Compound & Space group & Case & lab value & Functional & Result \\
\hline
BaCaMnO4 & I4mm & - & - & HSE & total magnetic moment per atom 0.0 μ_B/atom \\
hafnium germanate & Cmmm & (100) plane strained biaxially by -2.4% & unstrained HfGeO4 (I41/a): volume 10.34 Å³/atom (diffraction) & MACE-MPA-0 (machine-learned potential) & mean atomic volume 11 Å^3/atom \\
SSc4Se4Te & C2/m & - & - & r2SCAN+rVV10 & direction-averaged hole mass m_h (harmonic mean) 0.346 m_e \\
MnCo7 & Fm-3m & at 9 GPa & - & GGA-PBEsol & lattice parameter along the a axis 6.835 Å; crystal density 9.723 g/cm³; average distance from each atom to its closest neighbor 2.417 Å; minimum distance from Mn to its nearest neighbors 2.417 Å; maximum first-shell bond length around manganese 2.417 Å; volumetric strain -3.820 % \\